Computed values

Task: estimate the PBEsol result for M'-type YTaO$_4$.
Answer: computed E$_g$ (direct) 4.379 eV
In the lab, YTaO4 (C2/c) shows an optical gap of 5.0 eV (single crystal, absorption edge from Tauc plots of polarized transmittance).

Q: What does r²SCAN give for NaMnO$_2$ (P2/c) (+0.75% axial strain in the [001] direction)?
A: The computed VBM–CBM gap is 1.8 eV.

Task: estimate the HSE06 result for stishovite (SiO$_2$) (P4$_2$/mnm).
Answer: computed VBM–CBM gap 7.8 eV
Experimentally, it has an optical gap of 8.75 eV (single crystal, 290 K, optical absorption threshold).

Task: estimate the WC result for KAg2SbCl6 (R3) (remark: doubtful).
Answer: direction-averaged hole mass m$_h$ (harmonic mean) 3.044 m_e

Q: What does PBEsol give for RbVBr$_3$ (P6$_3$/mmc) (+1.5% axial strain in the [1$\bar{1}$00] direction)?
A: The magnetic moment is 0.6 μ_B/atom.

Task: estimate the r²SCAN result for TiSi$_3$O$_8$ (P2/m).
Answer: Ti-site bond length averaged over the 6 nearest neighbours 1.930 Å

Task: estimate the HISS result for SrNi$_2$Ga$_2$ (I4/mmm) (remark: doubtful: it relaxed to a cell whose proportions differ from the given one's by over 8%).
Answer: average volume per atom 18 Å3/atom

Q: What does r²SCAN give for Na$_2$LuScTe$_4$ (P2/m)?
A: The average volume per atom is 30 Å3/atom.

Task: estimate the MS0 result for CuPN2 (I-42d) (+2.4% biaxial strain in the (001) plane).
Answer: median ħω of optical transitions 8.195 eV, E$_{strain}$ 7.487 meV atom⁻¹ and avg. in-plane stress (+ = tension) 6.447 GPa

Task: estimate the PET-OMAD-S+D3(BJ) (machine-learned potential) result for Na$_3$ScCl$_6$ (R$\bar{3}$).
Answer: bulk modulus K 27 GPa

Q: What does HSE06+D3(BJ) give for CH3F2NOS (P-1) (at 2 GPa)?
A: The electron band mass is 1.05 m_e.

Q: What does rev-vdW-DF2 give for PdSBr (C2/m) (+3% isotropic strain within the (001) plane)?
A: The computed E$_g$ (direct) is 0.902 eV.